First-principles data

We ran PBE+D3 on InBP2 in P3m1 and found that its theoretical band gap is 0.00 eV.
We ran HSE06@PBE on spinel MgRh2O4 in Fd-3m (-1% uniaxial strain along [001]) (remark: doubtful: the step to a band edge, which was taken from another method's bands, may not hold here) and found that its theoretical band gap is 2.92 eV.
When Al5ScN6 in R3 (+2% equibiaxial strain in (11-20)) is calculated with LDA, the theoretical band gap is 3.77 eV.
We ran GW (G0W0 from PBE) on TiCdN2 in R-3m (+1.6% equibiaxial strain in (0001)) and found that its theoretical band gap is 1.64 eV.
We ran HSE06 on ordered Ta0.5Nb0.5N in P-6 and found that its theoretical band gap is 0.00 eV.
We ran PBE on Al2Ga4N5P in P3m1 (+2.4% (0001) biaxial strain, out-of-plane dimension fixed) and found that its theoretical band gap is 0.00 eV.
When CuPt-ordered InAs0.5Sb0.5 is calculated with RPBE, the theoretical band gap is 0.00 eV. When InAs0.5Sb0.5 (alloy, zinc blende, F-43m) is measured, the band gap is 0.11 eV (film, 5 K, magneto-infrared transmission).
When Al2GaYN4 in P3m1 (constrained to the InGaAl2N4 lattice) is calculated with rSCAN, the theoretical band gap is 2.78 eV.
When cubic ZrSrO3 is calculated with SCAN, the theoretical band gap is 3.89 eV.
When 3C-SiC in F-43m is calculated with GW (G0W0 from PBE), the theoretical band gap is 2.23 eV. In experiments on it, the band gap is 2.2 eV (3C, bulk).
When PbCa2F6 in P-3m1 is calculated with HSE06, the theoretical band gap is 6.23 eV.
We ran r2SCAN+rVV10 on Hg2SeTe in P2 and found that its theoretical band gap is 0.59 eV.